crystal  symmetry  system  functional  remark  result  observed
t-HfO2  -  (1 0 0) facet, 5.3 Å film  r2SCAN  -  calculated band gap Eg 3.10 eV  bulk HfO2 (phase not stated): band gap 5.9 eV
In3Ga2P2As3  R3m  neutral P-on-Ga antisite (next to 4 As), 30-atom cell, from the pure elements  r²SCAN+D3(BJ)  doubtful: it includes the strain energy of another functional's geometry  defect formation enthalpy ΔHf 2.64 eV  -
SnSiC2  P3m1  neutral vacant Sn site (site 2 of 3), 36-atom cell  PBEsol  doubtful  greatest distance moved by any host atom 0.091 angstrom  -
MnFe5  P2/m  (1 0 0) facet, 9.6 Å film  MACE-MPA-0 (machine-learned potential)  -  surface energy per unit area 2.92 J/m²  -
KPb2  Fd-3m  -  r2SCAN  -  mean atomic volume 35.7 Å³ per atom  KPb2 (P63/mmc): volume 34.44 Å³/atom (diffraction)
2H-MoTe2  P63/mmc  sheet, 1 layer  rev-vdW-DF2  -  average nearest-neighbor distance 2.736 angstrom; geometric thickness (center to center of the outermost atoms) 3.632 angstrom; a-axis lattice constant 3.544 angstrom  -
CdGeBr6  -  freestanding sheet  PBE  -  IP 6.90 eV  -
GaTe  -  Si dopant on a Ga site (site 2 of 3) in a sheet, 16.7% Si  PBEsol  -  calculated energy gap between occupied and unoccupied states 0.000 eV  -
Ga3As2PO12  C2  -  r2SCAN  -  electron effective mass m* 0.49 m_0  -
RuIr6  C2/m  (1 0 0) facet, 4.2 Å film  PBEsol  -  density of states N(E) averaged over approximately EF ± 0.2 eV 1.680 states/eV per atom  -
Ta2W  P4/mmm  Hf substituting for Ta (next to 8 Ta), 1 in 16  r2SCAN  -  a-axis lattice constant 3.251 angstrom; length of lattice vector c 9.895 angstrom; mean distance between the dopant and its 8 nearest neighbours 2.914 angstrom; ΔV_atom/V_atom 0.801 %  -
FeAlF5  Immm  (1 0 0) facet, 9.0 Å film  RPBE  doubtful: it includes the strain energy of another functional's geometry  surface energy per unit area 0.63 J/m²  -
SiGe  C2/m  neutral Ge-on-Si antisite (site 3 of 3), 36-atom cell, Ge-rich  r2SCAN  -  defect formation enthalpy ΔHf 0.02 eV  -
HfGeSi4N8  Pm  -  GFN1-xTB (tight binding)  -  mean atomic volume 12.0 Å³ per atom  -
Ge4Si  Imma  neutral antisite Si on the Ge sublattice (site 4 of 4), 30-atom cell, Si-rich  PBEsol  -  defect formation enthalpy ΔHf 0.03 eV  -
WMoO6  Pm  -  HSE06@PBE  -  calculated direct gap Eg,dir 3.900 eV  -
AlB6N7  R3  C dopant on a N site (site 2 of 3), 1 in 28  LDA  -  net spin magnetization integrated over the cell 1 μ_B; maximum local spin moment 0.315 μ_B  -
Sc2Nb2AuAg  Cm  (0 1 0) facet, 6.1 Å film  PBE  -  vacuum work function 3.64 eV  -
PbSnO2  P4mm  -  LDA  -  mean atomic volume 17.6 Å³ per atom  -
InGa2P3  Imm2  (010) surface, 11.8 Å film  HSE06@PBE  doubtful: the k-points may have missed a band edge, or a crossing of bands  calculated band gap Eg 1.55 eV  -
TaNbAl6  Cmmm  neutral vacant Al site (site 1 of 3), under -0.75% of biaxial strain in the (010) plane ({001} on the underlying tetragonal axes), 32-atom cell  PBEsol  -  density of states N(E) averaged over approximately EF ± 0.4 eV 0.291 states/eV per atom  -
CdMnTe2  P-3m1  -  revPBE  -  density of states N(E) averaged over approximately EF ± 0.2 eV 0.308 states/eV per atom; average vF 3.740 10⁵ m/s; spin polarization ratio near the Fermi energy -0.21 %; maximum local spin moment 4.409 μ_B  -
GeSiO4  C2221  (110) surface, 10.2 Å film  PBE  doubtful: a label or description may not fit the structure that was computed  IP 8.36 eV  -
Mg3SSe2  I-4m2  (1 0 0) facet, 4.1 Å film  r2SCAN  doubtful: it includes the strain energy of another functional's geometry  surface energy per unit area 0.49 J/m²  -